Calculated properties

Li₂Hf₃N₄ [R3̄m] by DFT (r2SCAN) → volume 10.6 Å³/atom
Hg₃MoO₆ [Ia3̄] by r²SCAN+U → volume 15.6 Å³/atom
CuZnAuSiTe₄ [I4̄] by hybrid DFT (HSE06) → volume 28.1 Å³/atom
ordered Ge₀.₇₅Si₀.₂₅S₂ [P4̄] by optB86b-vdW → volume 23.1 Å³/atom
Sc₂Hg₂O [Fd3̄m] by DFT-PBEsol → volume 19.3 Å³/atom
Ti₃C₂O₂ [R3̄m] by DFT (r2SCAN) → volume 10.8 Å³/atom
LaAg₈Al₄ [I4/mmm] by DFT (r2SCAN) → volume 18.1 Å³/atom
TiNb₃Te₃I₅ [R3m] by r²SCAN+rVV10 → volume 29.4 Å³/atom
RbSr₁₀SnSb₉ [Iba2] by r²SCANh → volume 35.1 Å³/atom
GeNb2O6 [Pbcn] by hybrid DFT (HSE06) → volume 12.6 Å³/atom
InGa₂Al₂Sb₅ [C2] by r²SCAN+rVV10 → volume 29.9 Å³/atom
GeSiTe₃ [C2] by hybrid DFT (HSE06) → volume 36.3 Å³/atom
Ba₄Y₃AgAl₄O₁₅ [P6₃mc] by DFT (r2SCAN) → volume 13.9 Å³/atom
LiBe₂GaSe₄ [Pmn2₁] by r²SCAN+rVV10 → volume 19.7 Å³/atom
Mn₂Fe₃Al₃ [Cmmm] by DFT (r2SCAN) → volume 12.8 Å³/atom
Ho₄NiGa₁₂ [Im3̄m] by DFT (r2SCAN) → volume 17.9 Å³/atom
CeV₄O₁₂ [Pbcn] by DFT (r2SCAN) → volume 17.0 Å³/atom
InBi₃ [P3̄m1] by r²SCAN+rVV10 → volume 34.7 Å³/atom
MgTe₂ [Pbca] by HSEsol → volume 29.0 Å³/atom; vs experiment: MgTe2 (Pa-3): volume 28.89 Å³/atom (diffraction)
Na₃MgP [P4/nmm] by DFT (r2SCAN) → volume 27.9 Å³/atom
AgZn2InS4 [I-4] by hybrid DFT (HSE06) → volume 22.2 Å³/atom
SrTcO3 [P63/mmc] by DFT (r2SCAN) → volume 12.9 Å³/atom
Ti2NbC3 [P-3m1] by DFT (r2SCAN) → volume 10.5 Å³/atom
CaNiCo2O6 [Pnma] by DFT (r2SCAN) → volume 9.6 Å³/atom
Na₁₆Ga₄GeTe₁₂ [I23] by DFT (r2SCAN) → volume 29.1 Å³/atom
NaGaGeSe₄ [I4̄] by r²SCAN+rVV10 → volume 26.5 Å³/atom
Au2SbAsTe2 [Cc] by r²SCAN+rVV10 → volume 26.0 Å³/atom
NaF [Pm3̄m] by DFT (r2SCAN) → volume 10.9 Å³/atom; vs experiment: NaF (Fm-3m): volume 12.49 Å³/atom (341 K, diffraction)
Cu₉Cd₃GeSb₃S₁₃ [R3] by hybrid DFT (HSE06) → volume 20.6 Å³/atom
CsCuHfSe₃ [Cmcm] by HSEsol → volume 25.8 Å³/atom
ordered Sn₁.₇₅Si₀.₂₅O [P4̄] by DFT (r2SCAN) → volume 26.6 Å³/atom
PtInGa [F-43m] by DFT (r2SCAN) → volume 19.8 Å³/atom